Compound	Space group	System	Theory	Volume [Å³ per atom]	experiment
Sr2ZnSe2F2	No. 115	-	WC	20.2	-
Zn3PdAg	C2/c	at 2.5 GPa	r2SCAN meta-GGA	14.4	-
BaAu	No. 166	-	r2SCAN meta-GGA	41.5	BaAu (Pnma): volume = 32.83 Å³/atom (diffraction)
Y3PdAg2	No. 164	-	r2SCAN meta-GGA	23.0	-
silver nitrate	No. 167	-	HSE06 hybrid DFT	13.9	AgNO3 (Pbca): volume = 12.97 Å³/atom (diffraction)
double perovskite tricalcium tungstate	-	-1.2% equibiaxial strain in (100)	HSE06 hybrid DFT	12.7	unstrained Ca3WO6 (P21/c): volume = 12.91 Å³/atom (diffraction)
Ba3Sr	No. 225	-	rMS-RPBEl	66.0	-
Sr4SSe3	Pmmm	-	rMS-RPBEl	31.3	-
Mg2SiS4	No. 227	-	optB88-vdW	19.3	-
Cd2Hg4STe5	P3m1	+1.5% uniaxial strain along [1-100]	r2SCAN+SOC	33.7	-
TiIr2	No. 65	-	DFT (PBEsol)	14.3	-
BaMg2O3	Immm	-2.25% biaxial strain in the (010) plane	rigid-ion Morse (force field)	13.0	-